First-principles data

Compound  Space group  System  Method  Remark  Result  experiment
MgSrP3O2N5  P21/c  temperature: 300 K  r2SCAN meta-GGA  -  median free path ℓ of the phonons that carry heat 40 nm; median group velocity v_g of the heat carriers 3.8 km/s; median relaxation time of heat-carrying phonons 8.9 ps  -
Ga2Mg2BaN4  Cm  -  HSE06 hybrid DFT  -  optical dielectric constant 5.48; refraction index 2.34; birefringence δ 0.042; electronic zero-frequency reflectivity R(0) 0.161; clamped-ion polarisability 17.2 Å³ per formula unit  -
Mo2WSe6  P3m1  -  r2SCAN and r2SCAN+rVV10  -  optical dielectric constant 11.9; vibrational part of the static dielectric constant 0.23; refraction index 3.44; birefringence δ 1.478; electronic zero-frequency reflectivity R(0) 0.303; clamped-ion polarisability 35.8 Å³ per formula unit  -
InLa2SbO7  Imma  -  r2SCAN meta-GGA  -  frequency of the strongest IR mode 355 cm⁻¹; integrated intensity of the strongest infrared absorption band 1459 km/mol; total intensity of the IR-active modes 8914 km/mol; highest polar LO phonon frequency 688 cm⁻¹  -
SrGeO3  P-1  holes  HSE06 hybrid DFT  The holes are so heavy that they may hop rather than move in bands, which the calculation assumes  thermopower at 900 K for a doping level of 1e+18 cm⁻³ 797 μV/K; thermopower at 900 K for a doping level of 1e+19 cm⁻³ 599 μV/K; thermopower at 900 K for a doping level of 1e+20 cm⁻³ 400 μV/K; thermopower at 900 K for a doping level of 1e+21 cm⁻³ 200 μV/K  -
Ba3SeF3  R-3  -  r2SCAN+rVV10  -  root-mean-square displacement of barium along the c axis at 298 K 0.102 angstrom; 298 K rms displacement ⟨u_⊥c²⟩^(1/2) of barium atoms 0.106 angstrom; root-mean-square displacement of selenium along the c axis at 298 K 0.102 angstrom; 298 K rms displacement ⟨u_⊥c²⟩^(1/2) of selenium atoms 0.108 angstrom; root-mean-square displacement of fluorine along the c axis at 298 K 0.120 angstrom; 298 K rms displacement ⟨u_⊥c²⟩^(1/2) of fluorine atoms 0.133 angstrom  -
GaGeAsSe  P3m1  -  HSE06 + SOC  -  thermopower S (undoped, a direction, 600 K) -727 μV/K; thermopower S (undoped, a direction, 900 K) -523 μV/K; undoped thermopower at 600 K with ∇T along c 430 μV/K; undoped thermopower at 900 K with ∇T along c 305 μV/K  -
Mg2NiO3  C2/m  at 300 K  r2SCAN+U  -  third-order anharmonic force in classically sampled thermal configurations as a percent of the harmonic force 14; percentage of the inverse lifetime of heat-carrying phonons due to four-phonon collisions 5  -
orthorhombic Sb2Se3  Pnma  -  r2SCAN+rVV10  -  max. phonon frequency 231 cm⁻¹; average phonon frequency ⟨ω⟩ 116 cm⁻¹; first-moment Debye temperature 222 K; maximum phonon gap width Δω_max 0 cm⁻¹; ZPE 21.5 meV atom⁻¹; c_v at 298 K 0.252 J g⁻¹ K⁻¹  Debye temperature = 177.1 K (calorimetric, PPMS relaxation calorimetry)
BaP15  P-1  temperature: 300 K  r2SCAN+rVV10  -  ω at 50% κ_ph accumulation (100 nm grains) 64 cm⁻¹; ω at 90% κ_ph accumulation (100 nm grains) 184 cm⁻¹  -
AlAgGeSe4  I-4  -  r2SCAN+rVV10 and r2SCAN  -  position of the strongest Raman peak 179 cm⁻¹; percentage share of the strongest Raman line in the spectrum's area 37; Raman scattering efficiency of the most intense mode 3100 ×10⁻⁹ per cm per sr; Raman efficiency summed over all modes 8300 ×10⁻⁹ per cm per sr; mean optical dielectric constant 6.60  -
Nd3NaGeS7  P63  temperature: 600 K  r2SCAN meta-GGA  -  κ_ph ∥ a 1.1 W/(m·K); κ_L,b 1.1 W/(m·K); phonon thermal conductivity parallel to c 1.5 W/(m·K)  -
V2Ni2O7  P21/c  -  r2SCAN+U and HSE06  -  frequency of the strongest IR mode 792 cm⁻¹; integrated intensity of the strongest infrared absorption band 1866 km/mol; total intensity of the IR-active modes 8919 km/mol; highest polar LO phonon frequency 1000 cm⁻¹  -
BiAs3S6  P21/m  holes  r2SCAN + SOC  The undoped crystal's own electrons and holes change the coefficient by 10 μV/K or more up to 10¹⁹ per cm³ at 900 K, and the second set's often at heavier doping and lower temperature too. Those values hang on the gap, and on giving electrons and holes the same relaxation time. r2SCAN usually makes a gap too narrow. HSE06 gives these bands a gap of 1.26 eV  thermopower at 600 K for a doping level of 1e+18 cm⁻³ 648 μV/K; thermopower at 600 K for a doping level of 1e+19 cm⁻³ 453 μV/K; thermopower at 600 K for a doping level of 1e+20 cm⁻³ 256 μV/K; thermopower at 600 K for a doping level of 1e+21 cm⁻³ 81 μV/K  -
Ba2Mg2P3  C2/m  at 300 K  r2SCAN+rVV10  -  lattice heat conductivity 3.1 W/(m·K); isotopically pure κ_ph 3.1 W/(m·K); phonon thermal conductivity κ_ph in grains of size 100 nm 1.9 W/(m·K); phononic thermal diffusivity 2.1 mm²/s; volumetric heat capacity at constant volume 1.45 MJ/(m³ K); heat-capacity-weighted anharmonic linewidth-to-frequency ratio in percent 1.9  -
Hf3Ge2  P4/mbm  -  r2SCAN meta-GGA  -  mean onsite force constant of the hafnium atoms 170 N/m; mean onsite force constant of the germanium atoms 171 N/m  -